| Crystal | Symmetry | System | Method | Remark | Result | experiment |
|---|---|---|---|---|---|---|
| FeCoO4 | - | sheet, +3% biaxial strain in its plane | PBE+U | - | magnetic moment 0.8 μB/atom | - |
| Ga2AlP2N | P3m1 | -1% biaxial strain in the (11-20) plane | PBEsol | - | strain normal to the (11-20) plane 0.786 % | - |
| AlGaAs2 | Cm | Cm-ordered, unlike-pair fraction 50% | PBEsol | - | formation energy -0.4 eV/atom | - |
| HfZrO4 | P-4m2 | - | PBE | doubtful | elastic constant C44 -2.76 GPa | - |
| HfTiSi2 | Pmc21 | -1% biaxial strain in the (001) plane | PET-OMAD-S (machine-learned potential) | - | energy relative to the unstrained cell 2.525 meV/atom; mean in-plane stress, positive in tension -2.591 GPa | - |
| Ba3ZrTi2O9 | Amm2 | - | TPSS | - | formation energy -3.3 eV/atom | - |
| Ga2Al2P3As | Cm | - | SevenNet-0 (machine-learned potential) | - | formation energy -0.5 eV/atom | - |
| SiGeAs2O | P2_1 | - | HSE06@PBE | - | computed band gap 1.5 eV | - |
| Ag2S | Cmcm | (100) plane strained biaxially by +2.4%, remaining dimensions unchanged | PBEsol | - | mean distance to the nearest neighbour 2.418 Å; shortest distance from Ag to its first shell of neighbours 2.379 Å; longest distance from Ag to its first shell of neighbours 2.650 Å | - |
| Ta3MoO6 | R3 | uniaxial strain ∥ [0001]: -0.5% | PBEsol | - | mean transverse strain 0.187 % | - |
| CdHgSe2 | R3m | - | Stillinger-Weber (force field) | - | elastic Debye temperature 205.4 K | - |
| HfZrCN | R3m | - | r²SCAN | doubtful: it includes the strain energy of another functional's geometry | formation energy -1.6 eV/atom | - |
| Sb2Te3 | - | atomically thin sheet | HSE06@PBE | - | computed band gap 1.1 eV | - |
| BaSrHfNbO6 | F-43m | - | PBE | - | density of states within about 0.2 eV of the Fermi level 0.232 states/eV per atom | - |
| PbSnCl4 | R-3m | -2.4% biaxial strain parallel to (11-20) | PBE0@PBE | - | computed band gap 4.6 eV | - |
| YLuSi2O7 | C2/m | - | MACE-MPA-0 (machine-learned potential) | - | shear modulus (Hill average) 63.52 GPa; Young's modulus (Hill average) 165.8 GPa | - |
| TaNbP2 | Pmm2 | - | MACE-MPA-0 (machine-learned potential) | - | volume 15 Å³/atom | - |
| GeBiSbTe4 | - | sheet, +1.5% uniaxial strain along a shortest lattice vector | r²SCAN | doubtful | ionization potential 5.3 eV | - |
| CuAlPBr | - | atomically thin sheet, ε_biax = +0.5% in plane | LDA | doubtful | work function 4.7 eV | - |
| PtSb4 | Ccce | - | PBEsol | - | volume 25 Å³/atom | - |
| WMoTe4 | - | sheet | HSE06@PBE | - | computed smallest direct gap 1.693 eV | - |
| BeHgS2 | P4/mmm | - | PET-MAD-S 1.6 (machine-learned potential) | - | bulk modulus 87 GPa | - |
| Zn3STe2 | C222 | - | AM05 | - | volume 25 Å³/atom | - |
| LiNbS3 | R3c | - | vdW-DF-cx | doubtful: it includes the strain energy of another functional's geometry | formation energy -1.1 eV/atom | - |
| Ga4Sb3As | P-43m | -1% uniaxial strain along [001] | LDA | - | density of states within about 0.2 eV of the Fermi level 0.021 states/eV per atom; energy relative to the unstrained cell 0.530 meV/atom; uniaxial stress, positive in tension -0.648 GPa | - |
| In2AlAs3 | Imm2 | - | PBE+D4 | - | volume 26 Å³/atom | - |
| SrCaZr2O6 | P4/mmm | - | PBE | - | formation energy -3.2 eV/atom | - |
| PdSnSb2 | R3m | - | PET-MAD-S 1.6 (machine-learned potential) | - | volume 30 Å³/atom | - |
| HgZn5S6 | Pm | on the lattice of HgZn5Se6 | HSE06@PBE | - | computed smallest direct gap 1.886 eV | - |
| Pt | - | at p = 4.5 GPa | PBE | - | volume 15 Å³/atom | Pt (Fm-3m) at ambient pressure: volume = 15.09 Å³/atom (diffraction) |
| InAl2N3 | P3m1 | uniaxial strain ∥ [1-100]: -2% | PBEsol | - | mean transverse strain 0.545 % | - |
| HfZrTi2Si8 | Amm2 | - | PBEsol | - | density of states within about 0.4 eV of the Fermi level 0.270 states/eV per atom | - |